Simulation summary

Within r2SCAN meta-GGA, Zn₃PF₃ (space group Pm3̄m) is found to have a formation energy of -1.6 eV per atom. GaGe2Te (space group R3m) was studied in r2SCAN+D4, where its electron density-of-states effective mass equals 0.36 m_e, its closest approach in energy of the next band to the lowest conduction band in the vicinity of the CBM equals 0.36 eV, its m*_e along the lightest axis equals 0.08 m_e, its largest principal value of the conduction-band effective mass tensor equals 22.81 m_e, its energy separation to the next conduction band at the CBM equals 0.75 eV and its hole density-of-states effective mass equals 0.49 m_e. BiBr₃ (bismuth tribromide) (space group Pnnm) was studied in HSE06 hybrid DFT, where its theoretical direct band gap equals 3.31 eV. AlB₅P₆O₂₄ (space group P4̄) was studied in r2SCAN+rVV10, where its formation energy equals -2.5 eV per atom. CaMg₂N₂ (calcium magnesium nitride) (space group P3̄m1) (temperature: 300, carriers: holes, doping: 19) was studied in r2SCAN's bands with HSE06's correction to the gap (with spin-orbit coupling), where its theoretical E_g^SOC equals 3.28 eV. Measurements on CaMg2N2 (P-3m1) find a band gap of 3.2 eV (trigonal P-3m1, powder, 300 K, diffuse reflectance). Within r2SCAN meta-GGA, Li₅PaO₅ (space group C2/m) is found to have a cell volume per atom of 11 Å³ per atom. Sr₂In₅Al (space group P4/mmm) (wavelength: 532, thickness: 10) was studied in GGA-PBEsol, where its C* (CIE L*C*h) equals 3, its total solar absorptance of a smooth, flat surface equals 18 %, its visible light transmission (VLT) at 10 nm film thickness equals 27 %, its width of the photon-energy interval showing hyperbolic behaviour equals 0.00 eV and its reflectance difference between polarizations at 532 nm equals 0 points. CaHgSn₂O₆ (space group Pmn2₁) was studied in r2SCAN meta-GGA, where its mass per unit volume equals 7.65 g/cc, its E_hull (compound itself excluded from the hull) equals 37 meV per atom and its cohesive energy (E_coh) equals 4.47 eV per atom. Within derived from a calculation of effective masses (r2SCAN on HSE06+D3's structure, without spin-orbit coupling), GaSeCl (space group Pca2₁) is found to have an average in-plane electron effective mass (r2SCAN) of 0.41 m_e. Within HSE06 hybrid DFT, KCaBi (space group Pnma) is found to have a theoretical band gap of 1.4 eV. SrTl₄ (space group I4/mmm) was studied in r2SCAN meta-GGA, where its magnetic moment equals 0.0 μ_B/atom. Within an independent-particle absorption spectrum (r2SCAN+rVV10, shifted to HSE06's gap), Cs₂PtCl₄F (space group P4/mmm) is found to have a Δn at 589 nm of 0.068, a refractive index n (λ = 589 nm) of 1.88 and a theoretical energy of the absorption threshold above the fundamental gap of 0.88 eV.